First-principles data

DFT-r2SCAN run on Ge3Te2Se (P-3m1) finished: density ρ = 6.12 g cm⁻³, energy relative to competing phases = 87 meV atom⁻¹, cohesive energy per atom = 3.15 eV atom⁻¹
r2SCAN+rVV10 run on Sc3SbTe2(3 1 0) surface (Cmcm) finished: specific surface energy = 0.92 J m⁻²
the study of doping limits (r2SCAN+rVV10, against HSE06's band edges) run on Ga4GeSb2Te (I-42m) finished: upper limit of the Fermi level under n-type doping, measured down from the CBM = 0.584 eV, p-type pinning level E_pin − E_VBM = -0.04 eV
DFT-r2SCAN run on lead phosphate (C2/c) finished: magnetic moment per atom = 0.00 μ_B/atom
DFT-r2SCAN run on Th3Mn2Ge7 (Cmmm) finished: B_0 = 98 GPa
r2SCAN+rVV10 run on rock-salt YSb (Fm-3m) finished: E_f = -1.41 eV atom⁻¹ [lab value: formation enthalpy -249.3 kJ/mol (powder, high-temperature direct synthesis calorimetry)]
DFT-r2SCAN run on calcium titanate (R-3) finished: electron polaron level depth (E_CBM − ε_pol) = 1.64 eV, self-trapping energy E_ST for electrons = 0.70 eV, Ti-site electron polaron level below the conduction band edge = 1.64 eV
evGW0 from r2SCAN run on Ba3Sn2 (P43212) finished: minimum direct band gap (evGW0) = 0.94 eV
DFT-r2SCAN run on Fe64NiSi63 (Pm-3m) finished: density ρ = 6.92 g cm⁻³, energy relative to competing phases = 12 meV atom⁻¹, cohesive energy per atom = 4.93 eV atom⁻¹, DOS(E_F) = 0.12 per eV per atom
a fit to the RPA's screening (on r2SCAN's bands) run on Ag2InGaTe2Se2 (C2) finished: screening wavenumber = 1.17 Å⁻¹
DFT-r2SCAN run on Cs2ZrAs2 (Ibam) finished: B_0 = 20 GPa
HSEsol run on Y7ScIn8Te16 (R-3m) finished: E_f = -1.11 eV atom⁻¹
DFT-r2SCAN run on Pt5Se8(1 1 1) surface (F-43m) finished: specific surface energy = 0.57 J m⁻²
DFT-PBEsol run on LaRu3B2 (P6/mmm) finished: B_0 = 230 GPa
r2SCAN+U run on MgFeGaO4 (Imma) finished: V/N = 10.6 Å³ per atom
r2SCAN+rVV10 run on In2BiSe (R-3m) finished: density ρ = 7.86 g cm⁻³, energy relative to competing phases = 101 meV atom⁻¹, cohesive energy per atom = 2.88 eV atom⁻¹, DOS(E_F) = 0.37 per eV per atom